Calculated properties

We ran HSE06 hybrid DFT on In(TeO3)F (P21/c) and found that its computed monolayer band gap is 5.08 eV.
When the (201) facet of CoTi<sub>2</sub>S<sub>4</sub> (C2/m, No. 12) (S-terminated, with Ti, S and Co beneath) is calculated with r2SCAN meta-GGA, the specific surface energy is 0.56 J/m^2.
When the (001) facet of Ag<sub>2</sub>CdSnS<sub>4</sub> (I-42m, No. 121) (terminated by a half layer of Ag, with 2 S beneath, from the bulk band edges) is calculated with r²SCAN+rVV10, the valence band maximum below the vacuum level is 5.39 eV.
When the (121) facet of Ba<sub>2</sub>SrSnO (Imma, No. 74) (BaSr-terminated, with Ba<sub>2</sub>Sn<sub>2</sub>O<sub>2</sub> beneath) is calculated with r²SCAN+rVV10, the specific surface energy is 0.70 J/m^2.
We ran r²SCAN with HSE06 band edges on a N dopant on a Se site (NSe) in MgZn<sub>3</sub>Se<sub>4</sub> (I-42m, No. 121) (remark: further charges may be stable) and found that its number of unpaired spins in charge state 0 is 1 and its number of unpaired spins in charge state -1 is 0.00.
When TmMoO4F (C2/m) is calculated with r2SCAN meta-GGA, the volume is 15.6 Å³ per atom.
When a F dopant on an O site (FO) in Ag<sub>2</sub>GeO<sub>3</sub> (P2<sub>1</sub>2<sub>1</sub>2<sub>1</sub>, No. 19) (4a site at x = 0.15, y = 0.92, z = 0.96, in equilibrium with the competing phases the host would decompose into) is calculated with r²SCAN with HSE06 band edges, the defect formation energy at mid-gap is 0.82 eV.
We ran r²SCAN+rVV10 with HSE06 band edges on C on As's site in Sr2MgAs2 (Cmc21) (site 4a at 0 0.17 0.73, in the growth that favours it most) and found that its formation energy in the +1 charge state with the Fermi level at the valence band maximum is 2.27 eV, its formation energy in the 0 charge state with the Fermi level at the valence band maximum is 2.11 eV and its formation energy in the -1 charge state with the Fermi level at the valence band maximum is 2.87 eV.
When interstitial In diffusion in polar orthorhombic HfO<sub>2</sub> (q=+1) is calculated with r2SCAN meta-GGA, the E<sub>mig</sub> along [0 0 1] is 1.31 eV, the two-dimensional migration barrier ΔE<sub>m</sub> in the (0 1 0) plane (upper limit) is 1.57 eV and the 3D migration energy E<sub>m</sub> (upper bound) is 2.03 eV.
When a disordered solid solution of La<sub>2</sub>Sb<sub>0.25</sub>Bi<sub>0.75</sub> (I4/mmm, No. 139) is calculated with r²SCAN+rVV10, the formation enthalpy is -0.97 eV atom⁻¹.
When the (110) facet of beta-W (terminated by a half layer of W, with W beneath) is calculated with r2SCAN meta-GGA, the mean tensile surface stress (τ<sub>11</sub> + τ<sub>22</sub>)/2 is 3.9 N/m.
We ran HSE06 hybrid DFT on the (11-20) facet of Ca<sub>4</sub>CoO<sub>6</sub> (R-3c, No. 167) (terminated by 2 Ca, with 2 O beneath, from the bulk band edges) and found that its valence band maximum below the vacuum level is 5.05 eV.
We ran r²SCAN with HSE06 band edges on a N-on-O antisite defect (NO) in Al<sub>11</sub>O<sub>15</sub>N (P1, No. 1) (1a (0.78, 0.74, 0.99)) and found that its E(0/+) - E<sub>VBM</sub> is 0.97 eV, its E<sub>CBM</sub> - E(0/+) is 4.99 eV, its E(−/0) - E<sub>VBM</sub> is 1.51 eV and its E<sub>CBM</sub> - E(−/0) is 4.44 eV.
When the (021) surface of MnCo6Al5 (Cmmm) (ending in half a plane of Al over Co, Al, Co, Al, Co and Mn) is calculated with r2SCAN meta-GGA, the Al surface-atom displacement along the outward normal, referenced to the slab center is -0.15 Å.
When the (211) facet of Cs<sub>9</sub>Tl<sub>4</sub>O<sub>3</sub> (I23, No. 197) (Cs-terminated, with Cs and 2 Cs beneath) is calculated with r2SCAN meta-GGA, the vacuum work function is 1.66 eV.
When the (010) surface of LaP2 (Cc) (ending in La2P over 2 P) is calculated with r2SCAN meta-GGA, the specific surface energy is 0.90 J/m^2.
We ran r2SCAN meta-GGA on a disordered solid solution of Co<sub>2</sub>FeGa<sub>0.75</sub>Si<sub>0.25</sub> (Fm-3m, No. 225) and found that its average Co–Ga bond length is 2.46 Å and its average Co–Si bond length is 2.41 Å.
When the (11-22) facet of SrAgGa (P-6m2, No. 187) (SrAgGa-terminated, with SrAgGa beneath) is calculated with r2SCAN meta-GGA, the Ga surface-atom displacement along the outward normal, referenced to the slab center is -0.63 Å, the Ag surface-atom displacement along the outward normal, referenced to the slab center is -0.36 Å and the Sr surface-atom displacement along the outward normal, referenced to the slab center is 0.07 Å.
We ran r²SCAN+rVV10 with HSE06 band edges on a H vacancy (VH) in C<sub>6</sub>H<sub>5</sub>K<sub>2</sub>NaO<sub>7</sub> (P-1, No. 2) (2i site at (0.28, 0.7, 0.89), in equilibrium with the host's decomposition products) (remark: further charges may be stable) and found that its formation energy in the +1 charge state with the Fermi level at the valence band maximum is -1.08 eV, its formation energy in the 0 charge state with the Fermi level at the valence band maximum is 1.57 eV and its formation energy in the -1 charge state with the Fermi level at the valence band maximum is 4.99 eV.
When a neutral Ti vacancy in Ti2Sn3 (Cmce) (site 8f at 0 0.08 0.55, Ti-rich) is calculated with r2SCAN meta-GGA, the unrelaxed defect formation energy is 2.24 eV.
We ran r²SCAN+rVV10 with HSE06 band edges on a N dopant on a S site (NS) in RbSbS<sub>2</sub> (P-1, No. 2) (most favourable growth environment for this defect, position 2i, (x, y, z) = (0.29, 0.38, 0.62)) and found that its formation energy in the +2 charge state with the Fermi level at the valence band maximum is 1.79 eV, its formation energy in the 0 charge state with the Fermi level at the valence band maximum is 2.94 eV and its formation energy in the -1 charge state with the Fermi level at the valence band maximum is 3.93 eV.
We ran r2SCAN meta-GGA on the (010) facet of Bi<sub>3</sub>AlO<sub>6</sub> (Cmc2<sub>1</sub>, No. 36) (terminated by 2 O, with O beneath, from the bulk band edges) and found that its electron affinity is 3.26 eV.
Experimentally, SiC (6H, P63mc) has a defect level above the valence band of 320 meV (for Be, 280 to 420 K, acceptor, photoluminescence) and a defect level above the valence band of 600 meV (for Be, 300 to 1000 K, acceptor, second of two levels, Hall data). Experimentally, SiC (phase not stated) has a defect level above the valence band of 0.6 eV (for Be, acceptor, simplified-model analysis, Hall measurements) and a defect level above the valence band of 0.42 eV (for Be, Hall mobility, acceptor, one of two levels of double acceptor, simplified analysis, Hall measurements). When Be on C's site in 4H-SiC (P63mc) (site 2a at 0 0 0.19) is calculated with DD-RSH-CAM (remark: further charges may be stable), the E(−/0) - E<sub>VBM</sub> is 1.87 eV, the E<sub>CBM</sub> - E(−/0) is 1.49 eV, the E(2−/−) - E<sub>VBM</sub> is 2.40 eV and the E<sub>CBM</sub> - E(2−/−) is 0.96 eV.
We ran r2SCAN meta-GGA on the (111) facet of Heusler LuPd<sub>2</sub>In (Pd-terminated, with Lu beneath) and found that its vacuum work function is 3.95 eV.
We ran r2SCAN meta-GGA on the (100) facet of Ni<sub>2</sub>TaGa (Fm-3m, No. 225) (terminated by a half layer of Ni, with TaGa beneath) and found that its Ni surface-atom displacement along the outward normal, referenced to the slab center is -0.23 Å.
In experiments on ZrSiTe (P4/nmm), the volume is 21.58 Å³/atom (diffraction). When ZrSiTe (P4/nmm) is calculated with r²SCAN+rVV10, the volume is 22.3 Å³ per atom.
We ran r2SCAN meta-GGA on Co<sub>2</sub>Ta<sub>9</sub>S<sub>6</sub> (P-62m, No. 189) and found that its density of states at the Fermi level with spin-orbit coupling is 0.41 per eV per atom and its spin-orbit-corrected cohesive energy E<sub>coh</sub> is 6.38 eV atom⁻¹.
We ran HSE06 hybrid DFT on the (111) facet of MnV<sub>4</sub>Se<sub>8</sub> (F-43m, No. 216) (Mn-terminated, with Se beneath, from the bulk band edges) and found that its valence band maximum below the vacuum level is 6.23 eV.
When a S-on-Se antisite defect (SSe) in WSeS (P-6m2, No. 187) (under the most favorable growth conditions for the defect) is calculated with r²SCAN+rVV10 with HSE06 band edges, the formation energy in the 0 charge state with the Fermi level at the valence band maximum is -0.08 eV.
When interstitial Ga (Ga<sub>i</sub>) in In<sub>2</sub>GaF<sub>5</sub> (C2/c, No. 15) is calculated with r²SCAN+rVV10 with HSE06 band edges, the E(+/3+) - E<sub>VBM</sub> is 0.64 eV, the E<sub>CBM</sub> - E(+/3+) is 2.28 eV, the E(0/+) - E<sub>VBM</sub> is 1.96 eV, the E<sub>CBM</sub> - E(0/+) is 0.95 eV, the E(−/0) - E<sub>VBM</sub> is 2.01 eV and the E<sub>CBM</sub> - E(−/0) is 0.90 eV.
We ran r2SCAN meta-GGA on the (100) facet of ScMnAsO (P4/nmm, No. 129) (ScMnAsO-terminated, with ScMnAsO beneath) and found that its vacuum work function is 3.33 eV.
We ran HSE06 hybrid DFT on the H interstitial (H<sub>i</sub>) in ZrSiO<sub>4</sub> (I4<sub>1</sub>/amd, No. 141) and found that its E(−/+) - E<sub>VBM</sub> is 4.70 eV and its E<sub>CBM</sub> - E(−/+) is 1.75 eV.